Experiment gives unstrained BiSCl (Pnma) a band gap of 1.89 eV (experimental value quoted from Springer Materials).
Task: estimate the HSE06@PBE result for demicheleite-(Cl) (bismuth sulfide chloride) in Pnma (under uniaxial strain of -3% in the [010] direction).
Answer: calculated band gap 2.54 eV